Simulation summary

| formula | symmetry | system | functional | volume [Å3/atom] | lab value |
|---|---|---|---|---|---|
| rhombohedral AgNO3 | R-3c, #167 | - | CHGNet 0.3.0 (machine-learned potential) | 10 | AgNO3 (Pbca): volume = 12.97 Å³/atom (diffraction) |
| AlAgZn | P-6m2 | - | r2SCAN | 16 | - |
| tetragonal ordered ZnS0.5Se0.5 | I-42d, #122 | - | MACE-MPA-0 (machine-learned potential) | 22 | - |
| LuScSe2 | R3m | - | PBEsol | 21 | - |
| monoclinic Ni2Ag5 | C2/m, #12 | - | HSEsol+SOC | 15 | - |
| orthorhombic Pb3CdTe4 | Pmmm, #47 | - | r²SCAN+rVV10+SOC | 32 | - |
| tetragonal RbK4CuO2S | P4/mmm, #123 | - | LDA | 25 | - |
| ZnSiN2 | I-42d | +1% biaxial strain in the (110) plane | PET-OMat-S (machine-learned potential) | 11 | - |